Simulation summary

rock-salt tin telluride
functional: r2SCAN+rVV10
volume: 31.7 Å³/atom
lab value: volume 31.45 Å³/atom (diffraction)